formula  space group  case  method  remark  result  measured
monoclinic Ga5In3As8  No. 8  -  LDA  -  formation enthalpy -0.3 eV atom⁻¹  -
Co3S4  Fd-3m  Se substituting for S, 6.25% Se  PBE  -  unit-cell parameter a 9.323 Å; mean distance between the dopant and its 4 nearest neighbours 2.344 Å; atomic volume change ΔΩ/Ω0 0.996 %  -
rhombohedral PtNi  No. 166  -  PBE  -  volume per atom 14 A^3/atom  -
trigonal CrTaN2  No. 156  -  SCAN  -  mean density of states in a window of roughly ±0.4 eV centred on EF 0.423 states/eV per atom; spin polarisation near the Fermi level 2.94 %; maximum local spin moment 2.176 μB  -
trigonal Al2GaInP4  No. 156  Si_P center (next to 4 Al), 6.25% Si  PBEsol  -  unit-cell parameter a 3.921 Å; c-axis lattice parameter 13.03 Å; mean distance between the dopant and its 4 nearest neighbours 2.424 Å; atomic volume change ΔΩ/Ω0 0.694 %  -
orthorhombic CeTh2O6(001) surface  No. 71  5.8 Å film  r2SCAN+D4  -  ionisation energy 4.3 eV  -
BN  F-43m  (110) surface, 7.7 Å film  PBE0@PBE  -  computed Eg^dir 5.364 eV  BN (hexagonal (layered), P63/mmc): smallest direct gap 6.42 eV (film, 300 K, photocurrent excitation spectroscopy)
RhAl2  P4/mmm  neutral Al vacancy, 24-atom cell, Al-rich  r²SCAN  -  formation energy 1.7 eV  -
hexagonal perovskite rubidium nickel trichloride  -  -  PBEsol  -  maximum local spin moment 1.411 μB  ordered moment 1.3 μB (for Ni, neutron diffraction)
tetragonal CdMgGe2As4  No. 82  -  LDA  -  compression modulus 64 GPa  -
Ge7Si5  R3  neutral Si vacancy (site 5 of 5), 24-atom cell, Ge-rich  optB86b-vdW  doubtful: it includes the strain energy of another functional's geometry  formation energy 2.4 eV  -
K2NiF4-type Ba2RuO4  I4/mmm  (001) surface, 6.8 Å film  PBE  -  average nearest-neighbor distance 2.249 Å; slab thickness between the outermost nuclei 4.112 Å; shortest interatomic distance 2.008 Å  -